DFT results

With PET-OMat-S (machine-learned potential), we obtain for PtLuGe3 (I4mm) a cell volume per atom of 19.6 Å³/atom.
With DFT-r2SCAN, we obtain for SrGa4O7 (C2/c) a cell volume per atom of 14.2 Å³/atom. In the lab, it shows a volume of 14.11 Å³/atom (diffraction).
With PET-OMat-S+D3(BJ) (machine-learned potential), we obtain for Al4In2Se5S (Cm) a cell volume per atom of 25.8 Å³/atom.
Calculations on Hg3BeTe4 (P-43m) with HISS+SOC yield a cell volume per atom of 30.8 Å³/atom.
With DFT-PBEsol, we obtain for ordered HgS0.5Se0.5 (I-42d) (remark: doubtful: two programs disagree under PBEsol) a cell volume per atom of 27.0 Å³/atom.
With N12, we obtain for Rb2IBrF2 (Cmcm) a cell volume per atom of 28.8 Å³/atom.
Calculations on AlAuCaSi2 (I-4m2) with LAK yield a cell volume per atom of 18.8 Å³/atom.
Calculations on CoScHf (Ima2) with DFT-PBEsol yield a cell volume per atom of 17.5 Å³/atom.